First-principles data

- CrHfCN in P3m1: r2SCAN meta-GGA cell length a 3.166 Å, c 14.85 Å
- TiN, aluminum at the titanium position, 1 of 16 replaced: r2SCAN meta-GGA cell length a 4.229 Å, mean dopant–neighbour distance over the 6 closest atoms 2.045 Å, relative change in volume per atom -0.728 %
- monoclinic TiCaGeO5 in C2/c, no. 15, tantalum at the titanium position, 1 of 4 replaced: r2SCAN meta-GGA cell length a 6.661 Å, unit cell dimension b 8.925 Å, c 7.201 Å, mean dopant–neighbour distance over the 6 closest atoms 1.983 Å, relative change in volume per atom 1.429 %
- monoclinic Ta2Se3 in P21/m, no. 11: r2SCAN meta-GGA cell length a 6.608 Å, unit cell dimension b 3.425 Å, c 9.277 Å, crystallographic density Dx 9.780 g/cm³, nearest-neighbor distance averaged over all atoms 2.574 Å, β (conventional cell) 104.4 degrees; vs experimental value: a = 6.495, b = 3.408, c = 9.206 Å (cell quoted from ICSD 42982, on the paper's own axes), density 10.04 g/cm³ (Mo2S3 type, X-ray density, X-ray diffraction)